Computed values

Compound & Space group & Case & experimental value & Method & Remark & Formation enthalpy [eV/atom] \\
\hline
Ga$_6$P$_3$SbAs$_2$ & Pm & - & - & r²SCAN & - & -0.42 \\
CsCl-type LiPd & - & - & - & PBE & - & -0.37 \\
Ir-Ni-Ga-Bi compound IrNiGaBi & Pmn2$_1$ & - & - & r2SCAN+rVV10 & doubtful: it includes the strain energy of another functional's geometry & -0.09 \\
SnGeS$_2$TeSe & - & 2D sheet & - & r²SCAN & doubtful: it includes the strain energy of another functional's geometry & -0.21 \\
Cs$_2$NF & Imm2 & - & - & r²SCAN & doubtful: it includes the strain energy of another functional's geometry & -0.39 \\
Bi$_4$TeS$_5$ & - & 2D sheet & - & PBE+rVV10L & doubtful: it includes the strain energy of another functional's geometry & -0.30 \\
Al$_5$GaAs$_6$ (aluminum gallium arsenide) & P31m & - & - & PET-OMAD-S (machine-learned potential) & - & -0.41 \\
Pb$_3$Se$_2$Te & P2$_1$/m & - & - & PET-MAD-S 1.6 (machine-learned potential) & - & -0.62 \\
Tl2SnCl6 & Fm-3m & - & - & LDA & - & -1.40 \\
VS$_2$ (vanadium sulfide) & R$\bar{3}$m & 2D sheet, 1L & - & PET-OMat-S (machine-learned potential) & doubtful: it includes the strain energy of another functional's geometry & -0.87 \\
CoNiGe$_2$ (cobalt nickel germanide) & Pmn2$_1$ & - & - & LDA & doubtful: it includes the strain energy of another functional's geometry & -0.25 \\
β-Si$_3$N$_4$ & - & - & formation enthalpy -828 kJ/mol (powder, 298.15 K, fluorine combustion calorimetry) & SevenNet-l3i5+D3(BJ) (machine-learned potential) & - & -1.25 \\